PtAuSn₈ (#21) | SevenNet-0 (machine-learned potential) | shear modulus (Hill average) 8.61 GPa | Young's modulus (Hill average) 24.51 GPa
BiSbSe3 (R3m), sheet, 1 layer | HSE06 hybrid DFT (remark: doubtful) | electron affinity 4.77 eV
Ga₂TeSe (#160), nanosheet, 2 layers thick | r²SCAN+D3(BJ) | mean distance to the nearest neighbour 2.497 Å | height between the outermost atoms 13.07 Å | mean spacing of the layers 8.233 Å
In₂GaP₂As(112̄0) surface (#156), 8.2 Å thin film | DFT (PBEsol) | mean distance to the nearest neighbour 2.455 Å | distance between the film's outermost nuclei 7.059 Å | shortest distance between two atoms 2.351 Å
CaF2-type NiSi₂(111) surface, 9.4 Å thin film | DFT (PBE) | surface energy 0.99 J/m2
Pt₃Ni₅Si₈ (#6) | DFT (PBEsol) | density of states within about 0.4 eV of the Fermi level 0.307 states/eV per atom
HfZr₇N₈ (#12) | DFT-LDA | density of states within about 0.4 eV of the Fermi level 0.340 states/eV per atom
SrHfNi₂Bi₂ (#160) | SevenNet-l3i5 (machine-learned potential) | elastic constant C44 30.08 GPa
Mg₂SnSiO₆ (#146) | DFT (PBEsol) | lattice constant a 5.043 Å | lattice constant c 13.62 Å
M'-YTaO4 (P2/c), (010) surface, 11.1 Å film | DFT (PBE) | surface energy 0.58 J/m2
wurtzite AlN (P63mc), neutral H interstitial, 36-atom cell, Al-rich | revPBE (remark: doubtful: it includes the strain energy of another functional's geometry) | formation energy 3.01 eV
defect chalcopyrite ZnGa2S4 (I-4), Sb substituting for Zn, 1 in 5 | r2SCAN meta-GGA | lattice constant a 5.482 Å | lattice constant c 10.17 Å | mean distance from the doped site to its 4 nearest neighbours 2.692 Å | change in volume per atom 4.505 %
Al₂InB₃Sb₃As₃ (#8) | DFT (PBEsol) | formation energy 0.31 eV/atom
Hf₃Zr₂TiC₃N₃ (#157) | DFT (PBE) | density of states within about 0.4 eV of the Fermi level 0.330 states/eV per atom
WRu₃(0001) surface (#194), 6.5 Å thin film | DFT-LDA | calculated band gap 0.00 eV
Y3FeCu (P63/m) | LDA (VWN) | net magnetic moment 0.00 μB/atom
GeSb2Te4 (R3m), sheet, 1 layer | optB88-vdW (remark: doubtful) | ionization energy 5.24 eV
Mg₂Pb(101̄0) surface (#164), 14.7 Å thin film | DFT (PBEsol) | work function 3.75 eV
FeCoPd2 (Pmmm), (110) surface, 4.4 Å film | PW91 | net magnetic moment 1.48 μB/atom
In₂PSb(112̄0) surface (#156), 13.3 Å thin film | DFT (PBE) | mean distance to the nearest neighbour 2.639 Å | distance between the film's outermost nuclei 12.21 Å | shortest distance between two atoms 2.528 Å
L12 MnNi₃, substitutional Al on the Ni site, 4.17% Al-doped | DFT (PBEsol) | net spin moment of the cell 35.37 μB | largest spin moment on one atom 3.107 μB
hexagonal close-packed Sr(101̄0) surface, 7.2 Å thin film | r2SCAN meta-GGA | work function 2.56 eV; vs experiment: Sr (Fm-3m): work function 2.74 eV (approximate, photoelectric threshold)
AsNbO₄ (#31) | PBE+D3(BJ) | lattice constant a 3.933 Å | lattice constant b 7.262 Å | lattice constant c 6.237 Å | density 4.322 g/cm³ | mean distance to the nearest neighbour 1.853 Å | mean distance from As to its 4 nearest neighbours 1.968 Å
Nb₂O₅(010) surface (#59), 12.8 Å thin film | DFT-LDA | ionization energy 6.02 eV; vs experiment: Nb2O5 (phase not stated): ionisation energy 7.79 eV
In₆Te₃Se₂S, nanosheet | r2SCAN meta-GGA (remark: doubtful) | electron affinity 4.09 eV
ScInN₂ (#156), neutral Sc vacancy defect (site 2 of 3), supercell size: 36 atoms | DFT-LDA (remark: doubtful: the moment doesn't fit the electron count, so bands are partly filled on this k-mesh) | net spin moment of the cell 1.422 μB | largest spin moment on one atom 0.231 μB
2H-SiGe, substitutional As on the Ge site, 1 out of 18 | optB88-vdW (remark: doubtful: it includes the strain energy of another functional's geometry) | substitution energy 0.59 eV
ZnTe(110) surface, 6.4 Å thin film | SCAN | calculated smallest direct gap 2.146 eV; vs experiment: bulk ZnTe (F-43m): band gap 2.39 eV (2 K)
CoNiB (Ima2), (010) surface, 4.9 Å film | DFT (PBEsol) | net magnetic moment 0.24 μB/atom
Pt₃Se₄Te₂ (#156), nanosheet, 2 layers thick | PBE+D3(BJ) (remark: doubtful) | work function 4.78 eV
CdSnPSb (#160) | PBE+D3 (remark: doubtful: it includes the strain energy of another functional's geometry) | formation energy -0.07 eV/atom
CoNiSi (#216) | DFT (PBEsol) | largest spin moment on one atom 0.938 μB